Calculated properties

Within PBEsol, a ZrMoP(10-10) slab (P-62m) (d_slab = 6.0 Å) (remark: doubtful) is found to have a density of states within about 0.2 eV of the Fermi level of 0.625 states/eV per atom.

CsKLiLaCl6 (I-4m2) was studied in PET-OMat-S (machine-learned potential), where its energy of mixing from Cs2LiLaCl6 and K2LiLaCl6 in the Fm-3m structure equals 1.322 meV/atom.

AlIn5N6 (P31m) was studied in MACE-MPA-0+D3(BJ) (machine-learned potential), where its highest zone-centre vibration of the computed cell equals 646.8 cm⁻¹ and its energy of mixing from AlN and InN in the P63mc structure equals 14.20 meV/atom.

Within PBEsol, the W_Ti^{×} defect in TiW (Pm-3m) (32-atom supercell, Ti-rich conditions) is found to have a formation energy of -0.74 eV.

a fcc Ni(001) slab (d_slab = 5.2 Å) was studied in EAM (force field), where its surface energy equals 1.57 J/m². Experimentally, Ni (Fm-3m) has a mean surface energy of 2.28 J/m² (crystal-vapor).

Within optB88-vdW, a Ta2O5(010) slab (Cmmm) (d_slab = 19.7 Å) is found to have an ionization potential of 5.88 eV.

The Va_Si^{×} defect in δ-Ni2Si (24-atom supercell) was studied in vdW-DF-cx, where its density of states within about 0.4 eV of the Fermi level equals 0.485 states/eV per atom.

Within r²SCAN, TlPbI3 (Cmcm) is found to have a lattice constant a of 4.661 Å, a lattice constant b of 15.23 Å, a lattice constant c of 11.90 Å, a density of 6.228 g/cm³, a mean distance to the nearest neighbour of 3.284 Å and a shortest distance between two atoms of 3.222 Å. When it is measured, a = 4.625, b = 14.885, c = 11.857 Å (diffraction, on the paper's own axes) and the density is 6.6 g/cm³ (measured density).

Within PBE, the (111) surface of Co3Fe (Pm-3m) (8.0 Å film) (remark: doubtful) is found to have a net magnetic moment of 1.88 μB per atom.

Within r²SCAN, the Ta_Sr defect in MgCu2-type SrPt2 (1/8 substitution) is found to have a density of states within about 0.4 eV of the Fermi level of 0.550 states/eV per atom.

Within PBEsol, EuS (Fm-3m) is found to have a lattice constant a of 5.713 Å, a density of 6.554 g/cm³, a mean distance to the nearest neighbour of 2.857 Å and a shortest distance between two atoms of 2.857 Å. Measurements on EuS (Fm-3m) find a = 5.969 Å (rock salt) and a density of 5.7 g/cm³ (cubic).

Within r2SCAN+D3(BJ), a free-standing 2D crystal of In2SeS (Pm) (1-layer) is found to have an ionization potential of 6.41 eV.

a CoPd(10-10) slab (R-3m) (d_slab = 6.2 Å) was studied in r2SCAN+rVV10 (remark: doubtful: it includes the strain energy of another functional's geometry), where its surface energy equals 1.97 J/m².

Within PBEsol, CeAgSb2 (P4/nmm) is found to have a net magnetic moment of 0.13 μB per atom. In the lab, it shows a saturation moment per atom of 0.1 μB (tetragonal ZrCuSi2 type, single crystal, 2 K, SQUID magnetometry).

Within revPBE, YMn6Sn2Ge4 (P-6m2) is found to have a density of states within about 0.4 eV of the Fermi level of 0.534 states/eV per atom, a spin polarisation near the Fermi level of -2.36 % and a largest spin moment on one atom of 2.230 μB.

Within LDA, the Al_P^{×} defect in zinc-blende AlP (F-43m) (54-atom supercell, P-rich conditions) (remark: doubtful: it includes the strain energy of another functional's geometry) is found to have a formation energy of 5.36 eV.

Within HSE06, a free-standing 2D crystal of 4H-SnS2 (P63mc) (1-layer) is found to have a computed band gap of 2.47 eV. Experimentally, bulk SnS2 (4-layer polytype, P63mc) has a band gap of 2.22 eV (optical absorption).

Ca2Be4AsP3 (Cm) was studied in PBE (remark: doubtful), where its mean electron effective mass equals 0.48 electron masses.

The Ta_Mo defect in scheelite-type PbMoO4 (1/4 substitution) was studied in r²SCAN (remark: doubtful: the moment doesn't fit the electron count, so bands are partly filled on this k-mesh), where its net spin moment of the cell equals 0.689 μB and its largest spin moment on one atom equals 0.065 μB.

Within r²SCAN, SrPbTi2O6 (I-42m) is found to have a volume of 12.1 Å³ per atom.

Within vdW-DF2, the (001) surface of rock-salt CdS (Fm-3m) (5.4 Å film) is found to have an ionization potential of 5.60 eV. When CdS (P63mc) is measured, the ionisation energy is 7.21 eV.

Within LDA, the (001) surface of B20 NiSi (P213) (4.5 Å film) (remark: doubtful: the average over energy may be far from the value at the Fermi level itself, and can even change the other way) is found to have a density of states within about 0.2 eV of the Fermi level of 0.322 states/eV per atom.

Within PBE, PdPt2Ni12 (C2/m) is found to have a density of 10.99 g/cm³, a mean distance to the nearest neighbour of 2.493 Å, a lattice constant a of 4.508 Å, a lattice constant b of 7.811 Å, a lattice constant c of 10.41 Å and a β of the conventional cell of 98.27 °.

Within SevenNet-l3i5+D3(BJ) (machine-learned potential), a free-standing 2D crystal of 3R-MoSSe (R3m) (3-layer stack) is found to have a cleavage energy of 0.55 J/m².